Crystal & Space group & System & experiment & Method & Remark & Result \\
\hline
HfTaWC & P-6m2 & - & - & LAK & - & density of states within about 0.2 eV of the Fermi level 0.717 states/eV per atom \\
ScPd & Pm-3m & - & band gap 0 eV (CsCl type, a metal, no gap) & r2SCAN meta-GGA & - & theoretical band gap 0.00 eV \\
Se4SnZr & - & ultrathin sheet, +1.2% biaxial strain in its plane & - & DFT (PBEsol) & without LO-TO splitting & highest zone-center phonon frequency 237 cm-1 \\
roquesite (copper indium sulfide) & - & - & formation enthalpy -221.7 kJ/mol & DFT (PBE) & - & formation energy -0.50 eV/atom \\
trigonal MoN2W & #156 & -0.5% biaxial strain in the (10-10) plane & - & DFT (PBEsol) & - & volume 9.9 Å³/atom \\
trigonal Mo2Pt2Se5Te3 & #156 & - & - & PBE+D3(BJ) & - & volume 21.5 Å³/atom \\
orthorhombic GeO6Si2 & #21 & - & - & DFT-LDA & - & theoretical smallest direct gap 4.400 eV \\
orthorhombic aluminum tantalate (AlTaO4) & #65 & at 3 GPa & - & PET-OMAD-S (machine-learned potential) & without LO-TO splitting & highest zone-center phonon frequency 846 cm-1 \\
orthorhombic copper cobalt tin selenide (Cu2CoSnSe4) & #42 & - & - & r2SCAN meta-GGA & - & theoretical band gap 0.00 eV \\
Be3CaO4 & Amm2 & - & - & DFT (PBE) & doubtful & hole mass (harmonic mean over directions) 2.457 m_e \\
tetragonal AgCu2Ga & #123 & +1% biaxial strain in the (001) plane & - & r2SCAN meta-GGA & - & strain normal to the (001) plane -1.585 % \\
cubic CsInMoS4 & #216 & - & - & PET-OMat-S (machine-learned potential) & - & lowest optical phonon at the zone centre (negative if imaginary) -71.71 cm⁻¹ \\
trigonal SeTeW & #164 & - & - & PBE+rVV10L & - & formation energy -0.27 eV/atom \\
AgFe2F7 & C2/c & - & - & PBE+U & - & largest spin moment on one atom 4.400 μB \\
TiSiC2 & Cm & Pm order with 50% unlike pairs & - & PBE0 & - & theoretical band gap 2.76 eV \\
trigonal LiNaS2 & #156 & +1.5% biaxial strain in the (0001) plane, other dimensions held & - & DFT (PBEsol) & - & mean electron effective mass 0.52 m_e \\